Computed values

As measured, Sr2YNbO6 (P21/c) has a volume of 14.05 Å³/atom (293 K, diffraction).
Q: What does DFT-HSE06 give for monoclinic double perovskite strontium yttrium niobate?
A: The V/N is 14.0 Å^3/atom.

Q: What does r2SCAN+rVV10 give for RaAl₂Te₄ [#66]?
A: The V/N is 36.7 Å^3/atom.

Q: What does DFT-r2SCAN give for Ba(OH)Cl·2H₂O [#129]?
A: The V/N is 11.8 Å^3/atom.

Measurements on LiRhGa2 (Fm-3m) find a volume of 13.55 Å³/atom (diffraction).
Task: estimate the DFT-r2SCAN result for LiRhGa₂ [#225].
Answer: V/N 13.6 Å^3/atom

Task: estimate the DFT-r2SCAN result for NbMo3O11 [Cm].
Answer: V/N 13.9 Å^3/atom

Q: What does DFT-r2SCAN give for LuAuBi [#194]?
A: The V/N is 25.5 Å^3/atom.

Q: What does DFT-r2SCAN give for (N₂H₄)(Se₂Br₂)₂ [#2]?
A: The V/N is 23.2 Å^3/atom.

In the lab, Cs2SnCl6 (Fm-3m) shows a volume of 30.77 Å³/atom (diffraction).
Task: estimate the r2SCAN+rVV10 result for vacancy-ordered double perovskite cesium hexachlorostannate.
Answer: V/N 30.2 Å^3/atom

Q: What does DFT-r2SCAN give for LiMnCrO₄ [#74]?
A: The V/N is 9.7 Å^3/atom.

Q: What does r2SCAN+U+rVV10 give for LiV₂O₃(OH) [#11]?
A: The V/N is 9.1 Å^3/atom.

Task: estimate the DFT-r2SCAN result for TaNiOs2 [Ama2].
Answer: V/N 14.1 Å^3/atom

Task: estimate the r2SCAN+rVV10 result for CsBaAu₃ [#221].
Answer: V/N 44.9 Å^3/atom

Q: What does DFT-r2SCAN give for Ba₄O₃F₂ [#12]?
A: The V/N is 23.4 Å^3/atom.

Q: What does r2SCAN+rVV10 give for Tl₂Cd₃Se₄ [#164]?
A: The V/N is 28.9 Å^3/atom.

Q: What does DFT-HSE06 give for PdPtS₂ [#47]?
A: The V/N is 18.7 Å^3/atom.

Task: estimate the DFT-r2SCAN result for LiMn2N2 [P63/mmc].
Answer: V/N 10.4 Å^3/atom

Q: What does DFT-r2SCAN give for CdMn3Te4 [P-4m2]?
A: The V/N is 32.3 Å^3/atom.

Task: estimate the DFT-PBE result for RhPtIn [Pnma].
Answer: V/N 16.6 Å^3/atom

In the lab, Ca(OH)2 (P-3m1) shows a volume of 10.84 Å³/atom (83 K, diffraction).
Q: What does DFT-PBE give for Ca(OH)2 [Pnma]?
A: The V/N is 11.1 Å^3/atom.

Q: What does DFT-r2SCAN give for HfTaSi [#189]?
A: The V/N is 17.5 Å^3/atom.

Task: estimate the DFT-r2SCAN result for Nb5Co9Ga3Ge2 [R3m].
Answer: V/N 13.4 Å^3/atom

When NaFeO2 (Pna21) is measured, the volume is 13.60 Å³/atom (diffraction).
Q: What does DFT-r2SCAN give for sodium ferrite [#92]?
A: The V/N is 13.8 Å^3/atom.

Q: What does DFT-r2SCAN give for RbCdTl₂P₃ [#131]?
A: The V/N is 29.4 Å^3/atom.

Task: estimate the DFT-r2SCAN result for Fe₃NiN [#221].
Answer: V/N 10.7 Å^3/atom